Computed values

| formula | symmetry | method | remark | result | lab value |
|---|---|---|---|---|---|
| η′-Cu6Sn5 | - | optB86b-vdW | - | lattice constant a 11.036 Å; lattice constant b 7.317 Å; lattice constant c 9.880 Å; cell angle β 98.65 degrees | a = 11.022, b = 7.282, c = 9.827 Å (on the paper's own axes) |
| ZrCl4 (zirconium(IV) chloride) | P2/c | PBE | - | lattice constant a 7.037 Å; lattice constant b 8.335 Å; lattice constant c 6.351 Å; cell angle β 106.58 degrees | a = 6.361, b = 7.407, c = 6.256 Å (X-ray diffraction, on the paper's own axes) |
| B2 NiGa | - | vdW-DF3-opt2 | - | lattice constant a 2.899 Å | a = 2.87 Å (B2) |
| rhombohedral TiF3 | R-3c | r²SCAN+D4 | - | lattice constant a 5.286 Å; lattice constant c 13.853 Å | a = 5.426, c = 13.634 Å (VF3 type) |
| tetragonal trinickel phosphide | - | rVV10 | - | lattice constant a 9.015 Å; lattice constant c 4.406 Å | a = 8.954, c = 4.386 Å (tI32) |
| SmBiW2O9 | Pnma | RPBE | - | lattice constant a 33.137 Å; lattice constant b 5.779 Å; lattice constant c 4.131 Å | a = 32.38, b = 5.664, c = 3.996 Å (293 K, diffraction, on the paper's own axes) |
| brannerite-type magnesium metavanadate | - | PBE0 | it relaxed far from the starting structure | lattice constant a 9.932 Å; lattice constant b 3.497 Å; lattice constant c 6.933 Å; cell angle β 98.64 degrees | a = 9.279, b = 3.502, c = 6.731 Å (powder, X-ray diffraction, on the paper's own axes) |
| LiGaSe2 (LGSe) | Pna2_1 | B3LYP | - | lattice constant a 6.992 Å; lattice constant b 8.361 Å; lattice constant c 6.695 Å | a = 6.832, b = 8.237, c = 6.535 Å (diffraction, on the paper's own axes) |
| Rh2VSn | I4/mmm | SCAN | - | lattice constant a 4.087 Å; lattice constant c 7.199 Å | a = 4.062, c = 7.291 Å (tetragonally distorted Heusler) |
| rhombohedral bismuth iodide | - | PBE | - | lattice constant a 7.836 Å; lattice constant c 23.428 Å | a = 7.525, c = 20.703 Å (trigonal layered) |
| zinc aluminate spinel | - | MS2 | - | lattice constant a 8.073 Å | a = 8.08 Å (spinel) |
| alpha-bismuth(III) selenide | - | r²SCANh | - | lattice constant a 4.154 Å; lattice constant c 30.193 Å | a = 4.138, c = 28.631 Å (rhombohedral tetradymite, 300 K, hexagonal setting, powder XRD) |